Computed values

Zn$_{6}$TiO$_{8}$ in Fm$\bar{3}$m, -1.5% [111] uniaxial strain; r2SCAN+D3(BJ)-ATM; direction-averaged optical dielectric constant 4.699; directionally averaged long-wavelength refractive index 2.168; double refraction (n$_{e}$ − n$_{o}$) -0.016
orthorhombic nickel germanide in Pnma, biaxial ε$_{∥}$ = +1.6%, (010) plane; GGA-PBEsol; mean atomic volume 13.2 Å^3/atom; vs experiment: unstrained NiGe (Pnma): volume = 13.40 Å³/atom (diffraction)